## CeNi3In2 [P6/mmm, hexagonal]
GGA-PBE results
volume: 18.0 Å³ per atom

## ScCr2O3Cl3 [Pmmn, orthorhombic]
r2SCAN+rVV10 results
remark: the magnetic order is undecided
largest atomic moment: 2.45 μB
magnetisation: 0.47 T
lead of parallel spins over the best other order: 0.0 meV per magnetic atom

## ZnCr2O2Cl4 [P21/c, monoclinic]
r2SCAN+rVV10 results
density: 3.45 g/cm³
energy above competing phases: 44 meV/atom
cohesive energy: 4.06 eV/atom

## AlBS3 [Cc, monoclinic]
HSEsol results
volume: 16.6 Å³ per atom

## MnNi2Zn2 [R-3m, rhombohedral]
r²SCAN results
largest atomic moment: 3.69 μB
magnetisation: 0.87 T
size of the spin polarisation at Fermi level: 27 %
lead of parallel spins over the best other order: 67 meV per magnetic atom

## Ag2Te [P63/mmc]
GGA-PBE results
magnetic moment: 0.00 μB per atom

## TiBeP [P4/nmm, tetragonal]
r²SCAN results
density: 4.02 g/cm³
energy above competing phases: 190 meV/atom
cohesive energy: 4.65 eV/atom
states at Fermi level: 0.53 per eV per atom

## GdAuAl3 [P4/nmm, tetragonal]
r²SCAN results
density: 7.34 g/cm³
energy above competing phases: 26 meV/atom
cohesive energy: 4.26 eV/atom
states at Fermi level: 0.31 per eV per atom

## Sr3P4O13 [P1]
r²SCAN results
volume: 14.2 Å³ per atom
experiment: Sr3P4O13 (P-1): volume 13.49 Å³/atom (diffraction)

## YPt2Ge2 [P4/nmm, tetragonal]
r²SCAN results
density: 11.25 g/cm³
energy above competing phases: 16 meV/atom
cohesive energy: 5.58 eV/atom
states at Fermi level: 0.50 per eV per atom

## SrSn2P2 [R-3m, rhombohedral]
r²SCAN results
volume: 26.2 Å³ per atom

## TlAl(CO3)2 [R-3]
r²SCAN results
bulk modulus: 72 GPa